Simulation summary

We ran HSEsol on neighborite (NaMgF3) and found that its cell volume per atom is 11.0 Å³/atom. As measured, it has a volume of 11.17 Å³/atom (125 K, diffraction).

We ran OFR2 on beta-brass (CuZn) (space group Pm-3m, no. 221) and found that its cell volume per atom is 12.2 Å³/atom. In experiments on CuZn (Pm-3m), the volume is 12.77 Å³/atom (diffraction).